body-centered orthorhombic BeH2 by revPBE+D3 → bulk modulus K 31 GPa
pyrochlore-type La2Zr2O7 by MS2 → bulk modulus K 168 GPa [expt.: bulk modulus = 168 GPa (powder, synchrotron XRD in a diamond anvil cell)]
rhombohedral Bi2Te3, geometry from r2SCAN plus rVV10 nonlocal correlation by PBEsol (remark: on the structure from r²SCAN+rVV10, of the electrons alone, at long wavelengths) → optical index n 5.43, birefringence 1.04 [expt.: refractive index = 9.2 (single crystal, at 11000 nm, 118 K, infrared)]
barium bismuth indium selenide Ba2BiInSe5 [Cmc2_1, no. 36] by vdW-DF2 → formation energy from the elements -1.3 eV/atom
Pb4FeSb6S14 [P21/c] by r²SCAN+rVV10 → a 4.045 angstrom, b-axis length 19.165 angstrom, c 15.622 angstrom, β 91.82 degrees
thortveitite-type Mn2P2O7 [C2/m, no. 12] by PBEsol → formation energy from the elements -2.0 eV/atom
omeiite (OsAs2) [Pnnm] by BEEF-vdW → a 5.490 angstrom, b-axis length 6.278 angstrom, c 3.062 angstrom [expt.: a = 5.412, b = 6.19, c = 3.013 Å (on the paper's own axes)]
CsIO3 [R3m, no. 160] by PBE → formation energy from the elements -0.9 eV/atom [expt.: CsIO3 (phase not stated): formation enthalpy = -525.9 kJ/mol (298 K)]
Sr2CaWO6 [P21/c], on the r2SCAN structure by G0W0 and the Bethe-Salpeter equation, for the lowest exciton, which may be dark or indirect → theoretical optical gap E_opt 3.99 eV [expt.: optical gap = 3.6 eV (at room temperature, from the onset of optical absorption)]
strontium iron arsenide SrFe2As2 [I4/mmm, no. 139] by vdW-DF2 → spin magnetic moment μS on the iron atom 2.24 μB [expt.: ordered moment = 0.94 μB (for Fe)]
platinum selenide Pt5Se4 [P2_1/c, no. 14] by RPBE → formation energy from the elements -0.2 eV/atom [expt.: formation enthalpy = -241.67 kJ/mol, or -0.27831 eV/atom]
cesium cadmium gold sulfide CsCdAuS2 [Cmme, no. 67], geometry from r2SCAN plus rVV10 nonlocal correlation by an optimally tuned hybrid with spin-orbit coupling → theoretical smallest valence-to-conduction band separation at the same k-point 3.64 eV
dolerophanite (Cu2O(SO4)) by PBEsol → a 9.331 angstrom, b-axis length 6.295 angstrom, c 7.731 angstrom, β 122.95 degrees [expt.: a = 9.355, b = 6.312, c = 7.628 Å (monoclinic dolerophanite, C2/m setting, x-ray diffraction, on the paper's own axes)]
chromium boride Cr5B3 [I4/mcm, no. 140] by r²SCANh → average volume per atom 9 Å^3/atom [expt.: volume = 9.18 Å³/atom (diffraction)]
La3LuSe6 [Pnnm] by r²SCAN+rVV10 → formation energy from the elements -2.3 eV/atom
lawsonite (CaAl2Si2O7(OH)2·H2O) [Cmcm, no. 63] by vdW-DF3-opt2 → theoretical band-gap energy 5.2 eV
Ba2Cu3O4Cl2 [I4/mmm, no. 139] by optB88-vdW → a 5.551 angstrom, c 13.871 angstrom [expt.: a = 5.519, c = 13.834 Å (single crystal, single-crystal X-ray diffraction)]
chromium fluoride CrF3 [R-3c, no. 167] by r²SCAN → cohesive energy per atom 4.62 eV/atom [expt.: cohesive energy = 4.35 eV per atom (heats of formation)]
niter (KNO3) by r²SCAN → a 6.226 angstrom, b-axis length 5.421 angstrom, c 9.198 angstrom [expt.: a = 5.41 Å (oP20, on the paper's own axes)]
Ba6BiB3S12 [P21/c], on the r2SCAN+rVV10 structure by r²SCANh → theoretical smallest valence-to-conduction band separation at the same k-point 3.48 eV
tetragonal spinel Mn3O4 by PBE+U → shear modulus (isotropic average) 46.1 GPa, E (polycrystalline average) 122 GPa, orientation-averaged Poisson's ratio 0.328, second-order elastic constant C11 238 GPa, second-order elastic constant C12 69.2 GPa, second-order elastic constant C13 85.7 GPa
2H-SnS2 [P-3m1, no. 164] by PBE (remark: of the electrons alone, at long wavelengths) → optical index n 2.42, birefringence 0.867 [expt.: refractive index = 2.16 (along c), size of the birefringence = 0.69 (CdI2 type, single crystal, at 690 nm)]
B33 ZrNi [Cmcm, no. 63] by PBE → average volume per atom 17 Å^3/atom [expt.: volume = 16.65 Å³/atom (diffraction)]
Co2Si [Pnma] by PET-OMATPES (a learned potential that was trained on r²SCAN), at its own relaxed structure and not DFT's → formation energy from the elements -0.3 eV/atom [expt.: formation enthalpy = -115 kJ/mol, or -0.399 eV/atom (298 K)]
PtAs2 [Pa-3] by vdW-DF-cx → bulk modulus K 151 GPa [expt.: bulk modulus = 224 GPa (cubic pyrite, powder, synchrotron X-ray diffraction in diamond anvil cell)]
ilmenite NiTiO3 [R-3, no. 148], r2SCAN+U relaxed structure by G0W0 from r²SCAN+U with spin-orbit coupling → theoretical band-gap energy 4.3 eV
Os [P6_3/mmc, no. 194] by PBE+D3 → shear modulus (isotropic average) 278 GPa, E (polycrystalline average) 685 GPa, orientation-averaged Poisson's ratio 0.229, second-order elastic constant C11 778 GPa, second-order elastic constant C12 233 GPa, second-order elastic constant C13 226 GPa [expt.: shear modulus = 275.2 GPa (single crystal, Hill average of measured single-crystal constants), Young's modulus = 675.2 GPa (single crystal, Hill average of measured single-crystal constants), Poisson's ratio = 0.25 (hcp), C11 = 749.5 GPa (single crystal, 300 K), C12 = 229.9 GPa (single crystal, 300 K), C13 = 217.8 GPa (single crystal, 300 K)]
potassium indium sulfide KInS2 [C2/c, no. 15] by r²SCANh → theoretical smallest valence-to-conduction band separation at the same k-point 3.29 eV
BaNd2ZnO5 [I4/mcm] by HSE06 (remark: of the electrons alone, at long wavelengths) → optical index n 2.04, birefringence 0.0166
infinite-layer LaNiO2 by BLYP → average volume per atom 14 Å^3/atom
rhombohedral B4C by optB88-vdW → formation energy from the elements -0.1 eV/atom [expt.: formation enthalpy = -17.1 kcal/mol (298 K)]
gallium niobium sulfide GaNb4S8 [F-43m, no. 216] by PBE → formation energy from the elements -1.0 eV/atom